First-principles data

Formula	Symmetry	Case	Method	Remark	Result	experiment
Sb2Se3	-	2D sheet	LDA	-	mean in-plane Young's modulus of the sheet 70.29 N/m	-
InCoFe2	P4/mmm	-	PET-OMat-S (machine-learned potential)	-	formation energy 0.2 eV/atom	-
beta-GaS	-	-	r2SCAN+D4	without LO-TO splitting	highest zone-center phonon frequency 366 cm-1	highest zone-centre phonon 360.7 cm⁻¹ (β, 298 K, A1g mode, Raman)
ZnGaInO4	R3m	-	PET-OMAD-S+D3(BJ) (machine-learned potential)	-	volume 12 Å³/atom	-
In4Al4Sb5As3	P3m1	-	PBE+D3	-	calculated band gap 0.0 eV	-
alpha-LiH2N	-	-	r²SCAN	without LO-TO splitting	highest zone-center phonon frequency 3508 cm-1	highest zone-centre phonon 3332 cm⁻¹ (asymmetric N-H stretch)
ordered W0.75Mo0.25O3	I4mm	+0.8% [001] uniaxial strain	GGA-PBEsol	doubtful	hole mass (harmonic mean over directions) 1.638 m_e	-
monoclinic In2Ge2O7	-	-1.5% [001] uniaxial strain	HSE06@PBE	-	calculated smallest direct gap 3.777 eV	unstrained In2Ge2O7 (C2/m): band gap 4.43 eV
SrSi2	R-3m	-	LDA	-	density of states within about 0.2 eV of the Fermi level 0.189 states/eV per atom; shear modulus (Hill average) 40.80 GPa; Young's modulus (Hill average) 100.8 GPa; elastic constant C11 128.6 GPa; elastic constant C12 47.68 GPa; elastic constant C13 31.83 GPa	-
MoWS2Se2	P3m1	+2% biaxial strain in (0001), no Poisson relaxation	PET-OMat-S+D3(BJ) (machine-learned potential)	-	energy relative to the unstrained cell 11.37 meV/atom; mean in-plane stress, positive in tension 4.728 GPa	-
HfS2	P63/mmc	-	rev-vdW-DF2	without LO-TO splitting	highest zone-center phonon frequency 374 cm-1	HfS2 (1T, P-3m1): highest zone-centre phonon 337.4 cm⁻¹ (single crystal, 300 K, Raman scattering)
Ti2SrBaO6	Fm-3m	-	GGA-PBEsol	doubtful: it includes the strain energy of another functional's geometry	formation energy -3.2 eV/atom	-
AlGaAsSb	Pmm2	(001)-plane biaxial strain: -3%	GGA-PBE	-	volume 26 Å³/atom	-
ordered Ge0.25Si0.75O2	Immm	-	PET-OMat-S (machine-learned potential)	-	lowest optical phonon at the zone centre (negative if imaginary) 183.4 cm⁻¹	-
ScInO3	R32	-	GGA-PBE	doubtful: it includes the strain energy of another functional's geometry	formation energy -2.5 eV/atom	-
MgSiO3	C2/m	+2% biaxial strain in (001), no Poisson relaxation	GGA-PBEsol	-	mean distance to the nearest neighbour 1.786 Å; shortest distance from Si to its first shell of neighbours 1.636 Å; longest distance from Si to its first shell of neighbours 1.636 Å	-
TaZr2TiSe8	C2/m	-	GFN1-xTB (tight binding)	doubtful: it relaxed to a cell whose proportions differ from the given one's by over 8%; without LO-TO splitting	highest zone-center phonon frequency 257 cm-1	-
Ag2LiP	Fm-3m	-	SevenNet-l3i5 (machine-learned potential)	without LO-TO splitting	highest zone-center phonon frequency 302 cm-1	-
Na2K2H4SeS3	Cm	shear strain of +4.5% between the [100] and [010] directions	GGA-PBE	-	mean electron effective mass 0.36 m_e	-
L10 FeNi	P4/mmm	(001)-plane biaxial strain: +2%	r²SCAN	-	density of states within about 0.2 eV of the Fermi level 0.627 states/eV per atom; mean Fermi velocity 4.781 10⁵ m/s; spin polarisation near the Fermi level -54.20 %; largest spin moment on one atom 2.904 μB	unstrained Fe0.5Ni0.5 (alloy, Fm-3m): ordered moment 2.54 μB (single crystal, for Fe, 300 K, disordered, neutron scattering)
GaScO3	P63cm	-	HSE03	-	calculated band gap 4.7 eV	-
Ge5Si	Imm2	-0.75% biaxial strain in the (001) plane	LDA	-	hole mass (harmonic mean over directions) 0.099 m_e; energy relative to the unstrained cell 1.169 meV/atom; mean in-plane stress, positive in tension -1.166 GPa	-
SnGe2SiO8	Imm2	+3% biaxial strain in (100), no Poisson relaxation	PW91	-	calculated smallest direct gap 0.869 eV	-
Al3IrRu4NbTi	Amm2	-	GGA-PBE	doubtful: it includes the strain energy of another functional's geometry	formation energy -0.7 eV/atom	-
Cu6PtCo	P-6m2	(0001)-plane biaxial strain: -0.75%	GGA-PBE	-	lattice constant a 5.174 Å; lattice constant c 4.261 Å; density 10.68 g/cm³; mean distance to the nearest neighbour 2.561 Å; shortest distance from Pt to its first shell of neighbours 2.587 Å; longest distance from Pt to its first shell of neighbours 2.619 Å	-
Al2Ga	P-3m1	-	PBE+D3(BJ)	-	density of states within about 0.2 eV of the Fermi level 0.380 states/eV per atom; mean Fermi velocity 14.37 10⁵ m/s	-
CsCl-type CsI	Pm-3m	-	GGA-PBE	-	calculated band gap 3.7 eV	band gap 6.2 eV
PbCs2GeO4	C2	-	GGA-PBEsol	-	volume 24 Å³/atom	-
AlLuBi2O6	P4/mmm	-	WC	doubtful: it includes the strain energy of another functional's geometry	formation energy -2.1 eV/atom	-
Cu2Pt	P-3m1	-	AM05	-	formation energy -0.1 eV/atom	-
ZnSrOTe	Cmcm	-	GGA-PBEsol	-	calculated smallest direct gap 0.583 eV	-
AlGa2InSb4	Cm	under 1.5 GPa	GGA-PBEsol	-	longest distance from In to its first shell of neighbours 2.781 Å; change in volume -2.852 %	-